DFT results

ordered K0.5Na0.5Ga0.5Al0.5F3 [R3m] | r2SCAN meta-GGA | atomic volume: 13.4 Å^3/atom
TiNbRu2 [Fm-3m] | r2SCAN meta-GGA | atomic volume: 15.1 Å^3/atom
LiNbO3-type ZnSnO3 | r2SCAN meta-GGA | atomic volume: 11.2 Å^3/atom
ordered Cd0.25Zn0.75InGeN3 [P1] | r2SCAN meta-GGA | atomic volume: 13.0 Å^3/atom
ordered K0.5Na0.5H2N3O9 [P1] | r2SCAN+D3 | atomic volume: 11.7 Å^3/atom
Cs2SnTe3 [P-1] | r2SCAN meta-GGA | atomic volume: 49.4 Å^3/atom
CaBe2N2 [I4/mcm], without spin polarization | r2SCAN meta-GGA | atomic volume: 10.7 Å^3/atom
W3Ni4Pt2 [Cmcm] | r2SCAN meta-GGA | atomic volume: 13.2 Å^3/atom
Ba6SrPdSn8O24 [Amm2] | r2SCANh | atomic volume: 13.9 Å^3/atom
Co8Mn7CrS16 [P2] | r2SCAN meta-GGA | atomic volume: 19.4 Å^3/atom
(CO2)2(SO3) [P21] | r2SCAN+rVV10 | atomic volume: 14.0 Å^3/atom
FeAsO4 [P-1] | r2SCAN+U | atomic volume: 13.7 Å^3/atom [experiment: FeAsO4 (P21/c): volume 12.36 Å³/atom (diffraction)]
CuGa3P2S2 [P-4m2] | r2SCAN meta-GGA | atomic volume: 19.4 Å^3/atom
ordered Sn0.5Ge0.5Se0.5S0.5 [Pmc21] | optB86b-vdW | atomic volume: 23.8 Å^3/atom
TaCo [Pnma] | r2SCAN meta-GGA | atomic volume: 14.2 Å^3/atom
(H3O)2SnCl6·8H2O [P21/c] | r2SCAN+rVV10 | atomic volume: 11.0 Å^3/atom [experiment: volume 11.61 Å³/atom (diffraction)]
NaLi6MgV8B18F2 [P3m1] | r2SCAN meta-GGA | atomic volume: 9.8 Å^3/atom
KB3CN2 [Cmcm] | r2SCAN meta-GGA | atomic volume: 13.0 Å^3/atom
CsTlLa2Th2Ti2O12 [Pmma] | r2SCAN meta-GGA | atomic volume: 16.0 Å^3/atom
Zr2TiMoSi2 [P-4m2] | r2SCAN meta-GGA | atomic volume: 17.2 Å^3/atom
Ba3SrCaO(O2)4 [P4/nmm] | r2SCAN meta-GGA | atomic volume: 15.8 Å^3/atom
Ca2CdO3 [Fddd] | r2SCAN+rVV10 | atomic volume: 13.3 Å^3/atom
LiMgCdGaO4 [P2/m] | r2SCAN meta-GGA | atomic volume: 10.2 Å^3/atom
LuW2Mo [P4/nmm] | r2SCAN meta-GGA | atomic volume: 18.4 Å^3/atom
Ca2GaTaO6 [P21/c] | HSE06 hybrid DFT | atomic volume: 11.5 Å^3/atom
Mn4Fe8Ru2Si4Bi5 [Cmmm] | r2SCAN meta-GGA | atomic volume: 16.4 Å^3/atom
Ti2Ta5Ge2C6 [P-3m1] | r2SCAN meta-GGA | atomic volume: 12.1 Å^3/atom
Na2NiSnO4 [P2/c] | r2SCAN+U | atomic volume: 11.2 Å^3/atom
Bi3O2S2I [P4mm] | r2SCAN+D4 | atomic volume: 23.3 Å^3/atom
CaPt3O4 [Pm-3n] | r2SCAN meta-GGA | atomic volume: 12.2 Å^3/atom
Hf3N4 [R-3m] | r2SCAN+rVV10 | atomic volume: 11.9 Å^3/atom [experiment: Hf3N4 (I-43d): volume 10.75 Å³/atom (diffraction)]
KAl7Si2F30 [P-3] | r2SCAN meta-GGA | atomic volume: 11.2 Å^3/atom